Calculated properties

According to r²SCAN, KAlSiO$_4$ (I-4, #82) ((110) plane strained biaxially by +1.2%) (remark: without LO-TO splitting) has a highest optical phonon frequency at Γ of 1028 cm⁻¹.
According to SevenNet-0 (machine-learned potential), ScPdNi$_4$ (F-43m, #216) (-3% uniaxial strain parallel to [110]) (remark: without LO-TO splitting) has a highest optical phonon frequency at Γ of 343 cm⁻¹.
According to PET-MAD-S 1.6+D3(BJ) (machine-learned potential), Zr2S3Se (C2/m) (remark: without LO-TO splitting) has a highest optical phonon frequency at Γ of 328 cm⁻¹.
According to r²SCAN, Ti$_2$VAg (P4$_2$/mmc, #131) (remark: without LO-TO splitting) has a highest optical phonon frequency at Γ of 335 cm⁻¹.
At the HSE level, AgCu$_5$ (P4/mmm, #123) (under uniaxial strain of +1.5% in the [110] direction, other dimensions fixed) (remark: without LO-TO splitting) shows a highest optical phonon frequency at Γ of 217 cm⁻¹.
At the optB88-vdW+U level, CrN$_2$ (P6$_3$/mmc, #194) (remark: without LO-TO splitting) shows a highest optical phonon frequency at Γ of 1152 cm⁻¹.
At the r²SCAN level, Sn$_4$CdS$_3$Se$_2$ (I4mm, #107) (lattice fixed to that of Pb$_4$CdS$_3$Se$_2$) (remark: without LO-TO splitting) shows a highest optical phonon frequency at Γ of 263 cm⁻¹.
At the r2SCAN+D3(BJ) level, SiO$_2$ (Ibam, #72) (P = 6 GPa) (remark: without LO-TO splitting) shows a highest optical phonon frequency at Γ of 1073 cm⁻¹. Experiment gives SiO2 (rutile (stishovite), P42/mnm) at ambient pressure a highest zone-centre phonon of 967 cm⁻¹ (Raman scattering).